Computed values

CH6BF4N3 (R3m), at 4 GPa by PBEsol+D3(BJ) => calculated Eg^dir 5.679 eV [experiment: CH6BF4N3 (R3m) at ambient pressure: optical gap = 6.42 eV (UV transmission cut-off edge)]
Mg3Sn2ZnO6 (P4mm) by DD-r2SCANH => calculated Eg^dir 3.634 eV
LaInS2 (R-3m), +3% biaxial strain in the (0001) plane, other dimensions held by HSE06 hybrid DFT => calculated Eg^dir 2.681 eV, directionally averaged hole effective mass (harmonic mean) 0.370 mₑ, total energy per atom referenced to zero strain 15.88 meV/atom, average in-plane stress (σxx + σyy)/2 (tensile > 0) 2.780 GPa
2H-MoTe2, +1.5% shear strain between [11-20] and [0001] by DD-r2SCANH => calculated Eg^dir 1.309 eV [experiment: unstrained MoTe2 (P63/mmc): smallest direct gap = 1.03 eV (room-temperature photoluminescence)]
InGa3Sb3As (R3m) by M05 => calculated Eg^dir 1.141 eV
Cu3AuS2 (R32) by r2SCAN meta-GGA => calculated Eg^dir 1.548 eV
YNbIr2Sb2 (Pmn21) by r2SCAN+rVV10 => calculated Eg^dir 1.265 eV
Ga6NP5 (P3m1), +1% biaxial strain in the (0001) plane by HSE06 hybrid DFT => calculated Eg^dir 0.460 eV
In2GaN3 (P3m1), on the lattice of In2AlN3 by DFT (PBEsol) (remark: doubtful: the gap is so narrow that the bands may be crossed or inverted) => calculated Eg^dir 0.070 eV
Si3Ge5 (R3m), +3% biaxial strain in the (0001) plane, other dimensions held by evGW0@r2SCAN => calculated Eg^dir 0.724 eV
C2H12F6N6Ti (C2/m), +1.2% biaxial strain in the (001) plane by GW (G₀W₀@r2SCAN) => calculated Eg^dir 7.209 eV
Bi3SbSeTe5 (R3m), at 0.5 GPa by HSE06+D3 => calculated Eg^dir 0.699 eV